Calculated properties

Compound & Symmetry & Case & lab value & Method & Remark & Result \\
\hline
monoclinic LuLaO$_{3}$ & P2$_{1}$/m & - & - & MACE-MPA-0 (machine-learned potential) & - & volume per atom 15 Å3/atom \\
rhombohedral Zn$_{2}$SSe(11-20) surface & R3m & 7.8 Å film & - & r2SCAN+rVV10 & - & electron affinity (EA) 3.4 eV \\
rhombohedral GaInNAs(11-20) surface & R3m & 7.6 Å film & - & DFT-PBE & - & electron affinity (EA) 4.5 eV \\
CdZnIn4O8 & F-43m & neutral O vacancy (next to 1 Cd and 3 In), 28-atom cell, from the pure elements & - & DFT-PBEsol & doubtful & formation energy E$_{f}$ 3.6 eV \\
tetragonal CdZnO$_{2}$ & P4/mmm & - & - & DFT-PBE & - & ω$_{max}$(Γ) of the simulation cell 453.1 cm-1 \\
tetragonal Sn$_{2}$Co & I4/mcm & - & - & r2SCAN+rVV10 & - & average DOS within approximately ±0.2 eV of the Fermi level 0.437 states/eV per atom \\
WMoS2Se2 & Cm & sheet, 2 layers & WMoS2Se2 (alloy, P63/mmc): optical gap 1.74 eV (nanostructure, UV-Vis absorbance) & HSE06@PBE & - & calculated electronic band gap 1.8 eV \\
monoclinic W$_{3}$S$_{4}$Se$_{2}$ & Cm & - & - & optB88-vdW & - & electron band mass 0.58 m0 \\
trigonal S & P3$_{1}$21 & bismuth on a lattice site, 1 in 27 & - & PBEsol+D3 & doubtful: it includes the strain energy of another functional's geometry & energy of substitution 0.7 eV \\
orthorhombic InGa$_{2}$P$_{2}$As(010) surface & Imm2 & 18.0 Å film & - & HSE06@PBE & - & electron affinity (EA) 4.2 eV \\
rhombohedral TiZrN$_{2}$ & R-3m & - & - & DFT-PBE & - & unit-cell edge length a 3.139 Å; length of lattice vector c 15.29 Å \\
Cs2SnGeCl6 & P4/mmm & - & - & PBE+D3 & - & hole effective mass (harmonic mean over directions) 0.094 m0 \\
tetragonal MoGeSi & I4mm & - & - & DFT-PBEsol & doubtful: it includes the strain energy of another functional's geometry & formation enthalpy -0.4 eV/atom \\
theta-Al2O3 & C2/m & neutral Al vacancy (6-fold site), 30-atom cell, Al-rich & - & PBEsol+D3(BJ) & doubtful: it includes the strain energy of another functional's geometry & formation energy E$_{f}$ 12.8 eV \\
tetragonal Ga$_{2}$PtFe & P4/mmm & - & - & SevenNet-0 (machine-learned potential) & - & B$_{0}$ 113 GPa \\
In2GaAl2Sb5 & Cm & - & - & DFT (r2SCAN) & - & calculated largest energy gap near the Fermi level 0.694 eV; calculated gap between the highest occupied and lowest unoccupied levels 0.694 eV \\
tetragonal AlGa$_{4}$As$_{5}$ & I-4 & - & - & PET-OMat-S (machine-learned potential) & - & B$_{0}$ 61 GPa \\
monoclinic Ga$_{5}$P$_{3}$AsSb & Cm & neutral phosphorus vacancy (site 3 of 3), 30-atom cell, from the pure elements & - & DFT (LDA) & doubtful: it includes the strain energy of another functional's geometry & formation energy E$_{f}$ 3.2 eV \\
alpha-Hf & - & - & volume 22.38 Å³/atom (diffraction) & PET-OMat-S (machine-learned potential) & - & volume per atom 22 Å3/atom \\
rhombohedral Ta$_{8}$C$_{5}$ & R-3m & - & - & DFT-PBE & - & average DOS within approximately ±0.4 eV of the Fermi level 0.418 states/eV per atom \\
Ca3PbF8 & P4/mmm & neutral F interstitial, 24-atom cell & - & DFT-PBE & - & max. displacement of host atoms 1.403 Å \\
monoclinic Ga$_{2}$Te$_{3}$(010) surface & Cc & 6.4 Å film & - & PBE+D3 & doubtful: it includes the strain energy of another functional's geometry & surface energy per unit area 0.4 J m⁻² \\
orthorhombic Pb$_{3}$Si$_{5}$ & Pmm2 & silicon-site boron (site 2 of 5), 1 in 20 & - & DFT (r2SCAN) & - & unit-cell edge length a 3.971 Å; lattice parameter b 4.217 Å; length of lattice vector c 12.47 Å; average nearest-neighbor distance at the 4-coordinate dopant site 2.229 Å; change in cell volume per atom -2.805 % \\
cubic Y$_{3}$LaN$_{4}$ & Pm-3m & - & - & DFT-PBEsol & - & ΔH$_{mix}$ relative to LaN (Fm-3m) and YN (Fm-3m) 72.47 meV atom⁻¹ \\